ReRh (P4/mmm) (+2% uniaxial strain along [110]) was studied in PET-OMAD-S (machine-learned potential), where its energy relative to the unstrained cell equals 5.938 meV/atom and its uniaxial stress, positive in tension equals 6.838 GPa.
cubic perovskite BaTiO₃ (ε_[110] = -3.6%, uniaxial) was studied in r²SCAN, where its volume equals 12 Å³ per atom. Experiment gives unstrained BaTiO3 (Pm-3m) a volume of 12.86 Å³/atom (diffraction).